potassium triiodomercurate (space group Pm-3m, cubic) by PBEsol → volume 40.9 Å³ per atom; vs lab value: KHgI3 (Pna21): volume 46.80 Å³/atom (diffraction)
Al4NPAs2 (space group Cm, monoclinic) by PBE (remark: doubtful) → shear modulus (Hill average) 46.13 GPa, Young's modulus (Hill average) 117.2 GPa, Poisson's ratio (Hill average) 0.270, Vickers hardness (empirical estimate) 6.965 GPa, longitudinal speed of sound in a polycrystal 6.638 km/s, transverse speed of sound in a polycrystal 3.726 km/s
iron (space group I4/mmm, tetragonal) by r²SCAN → volume 11.4 Å³ per atom; vs lab value: Fe (Im-3m): volume 11.70 Å³/atom (8 K, diffraction)
ScInO3 (space group R3c) by r²SCAN → formation energy -2.81 eV per atom
NbNaN2 (space group R-3m, rhombohedral), uniaxial [1-100] strain of +1% by r²SCAN → volume 12.0 Å³ per atom
Ga2TeSe (space group P3m1), at 4 GPa by HSE06@PBE → calculated band gap 0.66 eV; vs lab value: GaTe0.5Se0.5 (alloy, monoclinic, C2/m): band gap 1.8 eV (nanostructure, photoluminescence)
LiNaC2 (space group Imm2, orthorhombic), under biaxial strain of +3% in the (010) plane by r2SCAN+D3(BJ) → lowest optical phonon at the zone centre (negative if imaginary) 171.2 cm⁻¹
CuLiCl2 (space group R-3m, rhombohedral), 3 GPa by r²SCAN → lattice constant a 3.562 Å, lattice constant c 17.17 Å, density 3.733 g/cm³, mean distance to the nearest neighbour 2.505 Å, shortest distance from Cl to its first shell of neighbours 2.505 Å, longest distance from Cl to its first shell of neighbours 2.506 Å
Ga4Al3As7 (space group R3m) by LDA → volume 22.3 Å³ per atom
calcite-type SrCO3 (space group R-3c), +3% uniaxial strain along [1-100] by r²SCAN → electron effective mass 0.66 electron masses
Sn5Ge3O8 (space group P4mm, tetragonal), P4mm ordered phase, 17% dissimilar pairs by optB86b-vdW (remark: doubtful: it includes the strain energy of another functional's geometry) → formation energy -1.39 eV per atom
BiNbI (space group P3m1, trigonal) by PBE+D3(BJ) → density 8.886 g/cm³, mean distance to the nearest neighbour 2.864 Å, lattice constant a 3.459 Å, lattice constant c 7.733 Å, mean distance from the Bi site to its 3 nearest neighbours 3.039 Å
In2BiYO6 (space group P-3m1, trigonal), under biaxial strain of +4.5% in the (0001) plane by PBEsol → hole mass (harmonic mean over directions) 1.931 m_e, energy relative to the unstrained cell 32.25 meV/atom, mean in-plane stress, positive in tension 7.252 GPa
strontium magnesium niobate (space group P-3m1, trigonal), uniaxial [11-20] strain of +1% by WC → hole mass (harmonic mean over directions) 1.241 m_e
CdMgCl4, ultrathin sheet by LDA → electron affinity 4.07 eV
Zn3SnS4 (space group P4/mmm, tetragonal) by rev-vdW-DF2 → calculated band gap 0.00 eV
WVO4 (space group Pmn21, orthorhombic) by PBE (remark: doubtful) → largest spin moment on one atom 1.545 μB
Li3InO2 (space group Cmce, orthorhombic) by SevenNet-0 (machine-learned potential) (remark: doubtful: it relaxed to a cell whose proportions differ from the given one's by over 8%) → lowest optical phonon at the zone centre (negative if imaginary) -137.3 cm⁻¹
Mo3S5Se, ultrathin sheet by PW91 (remark: doubtful) → electron affinity 3.93 eV
CuSn (space group P4/mmm, tetragonal) by r²SCAN (remark: doubtful: it relaxed to a cell whose proportions differ from the given one's by over 8%) → density of states within about 0.2 eV of the Fermi level 0.362 states/eV per atom, mean Fermi velocity 12.89 10⁵ m/s
SiGe (space group Pmma, orthorhombic), 6 GPa by Tersoff (force field) → lowest optical phonon at the zone centre (negative if imaginary) 180.3 cm⁻¹
BiTl3SbCl9 (space group P3m1, trigonal) by PBEsol → electron effective mass 0.94 electron masses
LiNbO3-type magnesium metastannate, uniaxial [0001] strain of -3% by rigid-ion Morse (force field) → energy relative to the unstrained cell 7.146 meV/atom, uniaxial stress, positive in tension -6.678 GPa
MoSSe, ultrathin sheet by LDA+SOC (remark: doubtful) → work function 4.69 eV
Zn2SSe (space group R3m) by PBE0@PBE → calculated smallest direct gap 3.083 eV
zirconium germanate (space group Pmn21, orthorhombic) by GW (G0W0 from PBE) → calculated smallest direct gap 3.367 eV
Cd3PbSe4 (space group R3m, rhombohedral) by PET-MAD-S 1.6 (machine-learned potential) → lowest optical phonon at the zone centre (negative if imaginary) -25.01 cm⁻¹
FeMn3Ge4 (space group R3, rhombohedral), 4 GPa by PBEsol → magnetic moment 0.88 μB per atom
hexagonal diamond silicon by B3PW91 → calculated smallest direct gap 2.199 eV; vs lab value: Si (phase not stated): smallest direct gap 3.4 eV (4 K)
zinc-blende indium nitride by GFN1-xTB (tight binding) → transverse speed of sound in a polycrystal 2.237 km/s, elastic Debye temperature 287.9 K; vs lab value: InN (wurtzite, P63mc): Debye temperature 660 K (calorimetric, calorimetry)
hcp iridium by GFN1-xTB (tight binding) (remark: without LO-TO splitting) → highest zone-center phonon 108 cm⁻¹
Cd5Pd5Sr2 (space group P-6m2, hexagonal) by PBE → formation energy -0.42 eV per atom